* Rh8Ge in I4/mmm, tetragonal, under biaxial strain of +3% in the (110) plane, other dimensions fixed: HSE theoretical band gap 0.00 eV
* NiPdSn8 in C222: HSE theoretical band gap 0.00 eV
* AgF (silver(I) fluoride), free-standing 2D crystal, ε_biax = -1% in plane: HSE theoretical band gap 1.56 eV
* HfZr2NiSi4 in Pm, monoclinic, -1.5% equibiaxial strain in (010): r²SCAN theoretical band gap 0.00 eV
* W2Ru7Ir in P3m1: HSE theoretical band gap 0.00 eV
* Ga7As6Sb in R3m, rhombohedral: vdW-DF-C09 theoretical band gap 0.00 eV
* B2PN in P-6m2, Pmm2 order with 0% unlike pairs: HSE theoretical band gap 0.70 eV
* Sc6S2Se2Te5 in C2/m, monoclinic, at a pressure of 0.5 GPa: HSE06+D3 theoretical band gap 1.17 eV
* Rb3CrO8 in I-42m, on the lattice of K3CrO8: HSE theoretical band gap 4.09 eV
* AgCd2GaTe4 in Pm, monoclinic: r²SCAN theoretical band gap 0.00 eV
* InAlAs2 in P3m1, trigonal, -3% equibiaxial strain in (11-20): DD-RSH-CAM theoretical band gap 1.42 eV
* Nb2Se3 in P2_1/m, monoclinic: GGA-PBEsol theoretical band gap 0.00 eV; vs experiment: band gap = 0 eV (a metal, no gap)
* CI3F3Si in C2/m, monoclinic: DD-RSH-CAM theoretical band gap 5.96 eV
* MgGa2SSe3 in P1, triclinic, +2% axial strain in the [001] direction: HSE theoretical band gap 3.03 eV
* Mg2CdZnTe4 in Cm, -0.5% uniaxial strain along [001]: GLLB-SC theoretical band gap 2.46 eV
* hcp copper, +3% equibiaxial strain in (0001): SCAN theoretical band gap 0.00 eV; vs experiment: unstrained Cu (Fm-3m): band gap = 0 eV (a metal, no gap)